Calculated properties

We ran DFT-HSE06 on trigonal Cd$_{2}$MnS$_{3}$ (space group No. 156) (remark: not the ground state) and found that its computed max. energy gap near E$_{F}$ is 1.818 eV, its computed energy of the lowest unoccupied state relative to the highest occupied state is 1.818 eV and its largest single-site spin moment (m$_{max}$) is 4.513 μ_B.
We ran PBE+D3(BJ) on Mg substituting for Sb (5-fold site) in a sheet of BiSbTe3 (1 in 6) and found that its computed max. energy gap near E$_{F}$ is 0.649 eV and its computed energy of the lowest unoccupied state relative to the highest occupied state is 0.000 eV.
When a substitutional P atom in diamond (carbon) (1 out of 54) is calculated with DFT-PBE, the computed max. energy gap near E$_{F}$ is 3.699 eV and the computed energy of the lowest unoccupied state relative to the highest occupied state is 0.000 eV. In experiments on undoped C (diamond, Fd-3m), the band gap is 5.5 eV (300 K).
When a neutral Se vacancy in pyrite-type ZnSe2 (space group Pa-3) (24-atom cell) is calculated with vdW-DF, the computed max. energy gap near E$_{F}$ is 0.802 eV and the computed energy of the lowest unoccupied state relative to the highest occupied state is 0.802 eV.
We ran DFT-HSE06 on Hg substituting for Sc (6-fold site) in ScGaO3 (space group Cm) (1 in 6) and found that its computed max. energy gap near E$_{F}$ is 3.012 eV, its computed energy of the lowest unoccupied state relative to the highest occupied state is 0.974 eV, its total spin moment m$_{s}$ of the cell is 1 μ_B and its largest single-site spin moment (m$_{max}$) is 0.235 μ_B.
We ran DFT-PBEsol on spinel cadmium indium oxide (space group No. 227) and found that its computed max. energy gap near E$_{F}$ is 0.985 eV and its computed energy of the lowest unoccupied state relative to the highest occupied state is 0.985 eV.
When Zr replacing Hf in tetragonal hafnium dioxide (1 out of 8) is calculated with DFT-PBE, the computed max. energy gap near E$_{F}$ is 4.505 eV and the computed energy of the lowest unoccupied state relative to the highest occupied state is 4.505 eV. Experimentally, undoped HfO2 (P21/c) has a band gap of 5.9 eV.
When a neutral Ag-on-Au antisite in tetragonal silver tetrafluoroaurate (space group No. 140) (24-atom supercell) is calculated with HSE06@PBE (remark: doubtful), the computed max. energy gap near E$_{F}$ is 1.579 eV.
We ran DFT (LDA) on C replacing Ge in rhombohedral SiGe (space group No. 166) (1 out of 14) and found that its computed max. energy gap near E$_{F}$ is 0.442 eV and its computed energy of the lowest unoccupied state relative to the highest occupied state is 0.442 eV. When Si0.5Ge0.5 (alloy, amorphous) is measured, the optical gap is 1.45 eV (film, hydrogenated a-Si,Ge:H, about 50 at.% Ge, glow discharge, Tauc plot).
When vanadium replacing Hf (site 3 of 3) in monoclinic Hf$_{3}$Zr$_{3}$N$_{4}$O$_{6}$ (space group No. 8) (dopant: V, 11.1%) is calculated with DFT-PBE (remark: doubtful), the computed max. energy gap near E$_{F}$ is 1.212 eV.
We ran r2SCAN+D3(BJ)-ATM on a neutral Al-site vacancy in w-aluminium nitride (36-atom supercell) and found that its computed max. energy gap near E$_{F}$ is 3.384 eV and its computed energy of the lowest unoccupied state relative to the highest occupied state is 0.611 eV. Measurements on undoped AlN (P63mc) find a band gap of 6.0 eV (direct).
When Pb2TeS (space group R-3m) (under -1.5% of biaxial strain in the (0001) plane ({111} on the underlying cubic axes)) is calculated with DFT-HSE06, the computed max. energy gap near E$_{F}$ is 0.995 eV and the computed energy of the lowest unoccupied state relative to the highest occupied state is 0.995 eV.